Calculated properties

Task: estimate the PBEsol result for Fe6GeGa (P-6m2, no. 187).
Answer: volume per atom 11.5 Å^3/atom

Q: What does r2SCAN give for the (001) surface of BaCdS2 (Pnma) (13.8 Å film) (remark: doubtful: it includes the strain energy of another functional's geometry)?
A: The E_surf is 0.57 J/m^2.

Q: What does HSE06+D3 give for a two-dimensional (2D) nanosheet of ordered In0.5Ga0.5S0.5Se0.5 (P3m1, no. 156) (2 layers)?
A: The cleavage energy Ecl is 0.20 J/m^2.

Q: What does HSE06 give for the (100) surface of TaWN (P4/nmm) (9.2 Å film)?
A: The WF is 3.76 eV.

Q: What does PBEsol give for ZnTi6As2 (P-62m, no. 189)?
A: The E_form is -0.64 eV atom⁻¹.

Task: estimate the r2SCAN result for Al2BaO4 (C2, no. 5) (remark: doubtful: the cell is unstable against strain in DFT).
Answer: Hill shear modulus 38.49 GPa, E_VRH 101.7 GPa, ν_VRH 0.321, polycrystalline longitudinal sound velocity 5.997 km s⁻¹, polycrystalline shear wave velocity 3.077 km s⁻¹ and θD^el 417.0 K
Experiment gives Al2BaO4 (P63) a Debye temperature of 428 K (polycrystal, calorimetric, relaxation calorimetry).

Task: estimate the r2SCAN result for a (010)-oriented CdSr2TeO6 surface (C2/m, no. 12) (11.5 Å film).
Answer: E_surf 1.12 J/m^2

Task: estimate the r²SCAN+rVV10 result for PbGeSn2Se3Te (Amm2).
Answer: theoretical band gap 0.54 eV

Q: What does r²SCAN+rVV10 give for a neutral Sr vacancy (site 2 of 2) in Sr4HfCoO8 (Cmmm) (28-atom cell)?
A: The total spin moment ms of the cell is 4 Bohr magnetons and the largest local spin magnetic moment μ_spin is 1.339 Bohr magnetons.

Q: What does PBEsol give for a (001)-oriented wolframite-type MoFeO4 surface (4.9 Å film)?
A: The density of states N(E) averaged over approximately EF ± 0.2 eV is 0.451 states/eV per atom, the spin polarization around the Fermi energy is -100 % and the largest local spin magnetic moment μ_spin is 3.237 Bohr magnetons.

Q: What does PBEsol give for the (001) face of linzhiite (FeSi2) (15.3 Å film)?
A: The density of states N(E) averaged over approximately EF ± 0.2 eV is 0.492 states/eV per atom.

Q: What does vdW-DF3-opt1 give for a (110)-oriented ordered YTe0.5Se0.5 surface (P4mm, no. 99) (5.8 Å film)?
A: The density of states N(E) averaged over approximately EF ± 0.2 eV is 0.517 states/eV per atom.

Task: estimate the HSE06 result for SnO (Pca21, no. 29).
Answer: theoretical band gap 2.26 eV
When SnO (P4/nmm) is measured, the band gap is 0.7 eV (indirect, optical absorption).

Q: What does PBEsol+DMFT give for NbPbF6 (Fm-3m, no. 225)?
A: The largest screened d-shell local moment in the paramagnetic phase is 0.918 Bohr magnetons and the largest instantaneous d-electron local moment is 1.333 Bohr magnetons.

Q: What does rVV10 give for a sheet of HfZrSnS6 (R3) (3 layers)?
A: The electron affinity is 6.09 eV.

Task: estimate the PBEsol result for B2 InLa.
Answer: volume per atom 29.5 Å^3/atom